First-principles data

compound, space group, case, expt., method, remark, result
TiGe₂O₆, C2/c, -, -, HSE06, -, volume 12.9 Å³/atom
Li₂Pt₃P, R3̄m, -, -, r2SCAN, -, net magnetic moment 0.00 μB/atom
AlB2-type MnB₂, -, face: (0 0 1), -, r²SCAN+rVV10, -, mean surface energy of the equilibrium shape 2.08 J/m²; flatness of the equilibrium shape 1.15; elongation of the equilibrium shape 1; sphericity of the equilibrium shape 0.90; formation energy of a 5 nm particle -0.218 eV per atom; share of the equilibrium shape on {0001} 3 %
LaMn3Fe4O12, Im-3, -, -, r²SCAN+U, -, bulk modulus 204 GPa
CaTa₂O₆, Pnma, -, -, TASK, -, calculated excess of the least direct gap over the band gap in TASK 0.00 eV
Ti₅Ta₃Al₂B₄C₄, P6₃/mmc, -, -, r2SCAN, -, net magnetic moment 0.00 μB/atom
Ir₃Cu, P6₃/mmc, no spin, -, r2SCAN, -, volume 13.7 Å³/atom
Hf₃SnO₈, Pmmm, (010) surface plane, -, r2SCAN, -, surface energy 1.34 J/m2
AlSi3C3NF, P-3m1, -, -, HSE06, -, calculated band gap 1.75 eV
CuNi₂Te₂, Pmm2, "(110) surface plane, no spin", -, r2SCAN, perhaps lowered by a distortion, surface energy 0.28 J/m2
TlBa₂F₇, P2₁/c, -, -, r2SCAN, -, bulk modulus 61 GPa
Ta₂NbCo₃Si₃, Pnma, -, -, r2SCAN, -, formation energy -0.68 eV/atom
Cs₃CuU₄V₄O₂₄, P1, -, -, r2SCAN, -, electronic permittivity by r2SCAN 4.10
Ac₂NTe, P4/nmm, (102) surface plane, -, PBEsol, -, surface energy 0.62 J/m2
Ti₃O, P3̄1c, -, -, r²SCAN+rVV10, -, bulk modulus 170 GPa
TaWMnSi6, I4mm, -, -, r2SCAN, -, shear modulus 164 GPa; Young's modulus 382 GPa
TiO(SO4), Pnma, (100) surface, -, r2SCAN, -, ionization energy 8.77 eV
LuNi₄In, F4̄3m, (100) surface plane, -, r2SCAN, "on (100), next to Lu and Ni", energy of NH3's fragments side by side in r2SCAN -1.64 eV
NaCa₄B₃N₆, R3̄m, -, -, r2SCAN, -, bulk modulus 96 GPa
Fe₂Pt, I4/mmm, -, -, r2SCAN, -, net magnetic moment 2.14 μB/atom
Mg₇Be₁₆Sb₂Te₂₃, P1, -, -, HSEsol, -, net magnetic moment 0.00 μB/atom
Zr₁₉Te₂₀, R3m, -, -, PBEsol, -, net magnetic moment 0.00 μB/atom
Tl₂SrCdF₆, Pmma, -, -, "r²SCAN+U, scaled to measurement", -, energy of Mn²⁺'s emission from r2SCAN+U 2.11 eV
MnGa2Se4, I-4, -, "band gap 2.67 eV (defective chalcopyrite, single crystal, 0 K, temperature-dependent optical absorption)", HSE06, -, calculated least direct gap 2.76 eV; calculated band gap with spin-orbit coupling 2.70 eV